When SiP2O7 (P21/c) is measured, the volume is 11.01 Å³/atom (diffraction).
Task: estimate the DFT (PBEsol) result for SiP2O7 in P63/m.
Answer: volume 11.7 Å³/atom

Task: estimate the optB88-vdW result for beta-Zr in Im-3m.
Answer: density of states within about 0.2 eV of the Fermi level 1.585 states/eV per atom and mean Fermi velocity 4.111 10⁵ m/s

When ScMn6Sn6 (P6/mmm) is measured, the ordered moment is 2.15 μB (for Mn, roughly, at 2 K, by neutron diffraction).
Q: What does LDA (VWN) give for ScMn6Sn6 in P6/mmm (spins alternating (10-11) planes)?
A: The density of states within about 0.4 eV of the Fermi level is 1.014 states/eV per atom and the largest spin moment on one atom is 2.543 μB.

Task: estimate the r2SCAN meta-GGA result for PtNi3Ge4 in Pm (-0.5% biaxial strain in the (100) plane).
Answer: calculated band gap 0.00 eV

Q: What does HSE06@PBE give for a sheet of AlNbAs2Br2 (+1.6% biaxial strain in its plane) (remark: doubtful)?
A: The electron affinity is 4.57 eV.

Q: What does DFT (PBE) give for ZrTiO4 in Pmmm (-1% uniaxial strain along [001])?
A: The volume is 11.9 Å³/atom.

Measurements on GeO2 (P42/mnm) find a formation enthalpy of -580.1 kJ/mol (298.15 K).
Task: estimate the DFT (PBEsol) result for rutile GeO2 in P42/mnm.
Answer: formation energy -1.64 eV/atom

Task: estimate the PET-MAD-S 1.6 (machine-learned potential) result for ScPb2PS6 in Fm-3m.
Answer: formation energy -0.54 eV/atom

Q: What does r2SCAN meta-GGA give for RhPtNi3Al10 in Pm?
A: The formation energy is -0.54 eV/atom.

Q: What does PET-OMAD-S (machine-learned potential) give for Na2Au2PbGe in Cm?
A: The volume is 22.3 Å³/atom.

Q: What does PET-OMAD-S+D3(BJ) (machine-learned potential) give for Sn3TiS4Se4 in P-3m1?
A: The formation energy is -0.65 eV/atom.

Task: estimate the DFT (PBE) result for Ni3Cd3Te4 in Pm (-1.6% biaxial strain in the (010) plane).
Answer: density of states within about 0.2 eV of the Fermi level 0.497 states/eV per atom

Q: What does PBE+D3(BJ) give for Bi4S3Te3 in Cm (+1.6% biaxial strain in the (100) plane)?
A: The volume is 29.7 Å³/atom.

Q: What does MACE-MPA-0 (machine-learned potential) give for FePtNi6 in Fm-3m?
A: The lowest optical phonon at the zone centre (negative if imaginary) is 100.7 cm⁻¹.

Experiment gives La2CuO4 (Cmce) a volume of 13.63 Å³/atom (diffraction).
Q: What does optB88-vdW give for T′-phase La2CuO4?
A: The volume is 14.5 Å³/atom.

Q: What does DFT (PBE) give for HgZn2SSe2 in Imm2?
A: The lattice constant a is 4.077 Å, the lattice constant b is 4.111 Å, the lattice constant c is 17.63 Å, the density is 5.859 g/cm³ and the mean distance to the nearest neighbour is 2.473 Å.

Q: What does PBE+U give for Dy6Eu4Si17 in Imm2?
A: The formation energy is -0.55 eV/atom.

Task: estimate the PET-OMat-S (machine-learned potential) result for Ag3In5Sn3Sb in Amm2 (remark: doubtful: it relaxed to a cell whose proportions differ from the given one's by over 8%).
Answer: lowest optical phonon at the zone centre (negative if imaginary) 22.44 cm⁻¹

Q: What does rev-vdW-DF2 give for ZrSSe in C2/m (on the lattice of SnSSe)?
A: The calculated smallest direct gap is 0.476 eV.

Q: What does PET-OMat-S (machine-learned potential) give for In2Pb in Fd-3m?
A: The shear modulus (Hill average) is 6.53 GPa, the Young's modulus (Hill average) is 18.36 GPa, the elastic constant C11 is 39.45 GPa, the elastic constant C12 is 29.41 GPa and the elastic constant C44 is 7.78 GPa.

Task: estimate the DFT (PBE) result for La4Fe5As8 in Amm2.
Answer: largest spin moment on one atom 1.820 μB

Task: estimate the DFT (PBE) result for MoNi in P4/mmm.
Answer: volume 13.2 Å³/atom

Q: What does r2SCAN meta-GGA give for NiCu2Zn in P4/mmm (+1.5% uniaxial strain along [001]) (remark: doubtful)?
A: The mean Fermi velocity is 6.386 10⁵ m/s.

Task: estimate the DFT (PBE) result for RbCuScN2 in P-4m2.
Answer: volume 19.0 Å³/atom

Task: estimate the DFT-LDA result for Al2PAs in R3m (-3% biaxial strain in the (0001) plane).
Answer: mean electron effective mass 0.31 m_e

Task: estimate the DFT (PBEsol) result for Mo5RuAl2 in P-4m2 (-0.8% biaxial strain in the (110) plane).
Answer: volume 14.6 Å³/atom

Task: estimate the DFT (PBEsol) result for AuCuSbBi in P3m1.
Answer: volume 21.9 Å³/atom

Task: estimate the DFT-LDA result for Cd2ZnS3 in I-4m2 (+3% uniaxial strain along [100], other dimensions held).
Answer: mean electron effective mass 0.13 m_e

Q: What does DFT-LDA give for WS3 in P6/mmm (remark: doubtful: it includes the strain energy of another functional's geometry)?
A: The formation energy is -0.14 eV/atom.

Q: What does DFT (PBEsol) give for KAgCl2 in Cm?
A: The mean electronic relative permittivity is 2.827 and the long-wavelength refractive index (mean over directions) is 1.681.

Task: estimate the DFT (PBE) result for SrAu2As2 in P4/nmm.
Answer: density of states within about 0.2 eV of the Fermi level 0.374 states/eV per atom

Q: What does DFT (PBE) give for rock-salt ScN in Fm-3m (+2.4% uniaxial strain along [110])?
A: The density of states within about 0.2 eV of the Fermi level is 0.020 states/eV per atom, the energy relative to the unstrained cell is 7.500 meV/atom and the uniaxial stress, positive in tension is 8.553 GPa.